First-principles data

## anatase HfO2 [I41/amd]
DFT-r2SCAN results
calculated lowest direct band-gap energy E_dir: 5.323 eV
experimental value: HfO2 (monoclinic, P21/c): smallest direct gap = 5.61 eV (powder, 300 K, diffuse reflectance)

## YSc2N3 [Pmmm], oxygen-for-nitrogen substitution (site 2 of 4), 1/12 substitution
DFT-PBE results
calculated E_LUMO − E_HOMO: 0.000 eV

## MgCd3Zn2S6 [P3m1]
DFT-PBEsol results
calculated widest DOS gap near the Fermi level EF: 1.301 eV
calculated E_LUMO − E_HOMO: 1.301 eV

## Li2NbAsO6 [R3], molybdenum-for-niobium substitution, 1/4 substitution
DFT-PBE results
remark: doubtful: it includes the strain energy of another functional's geometry
ΔE_sub: 2.63 eV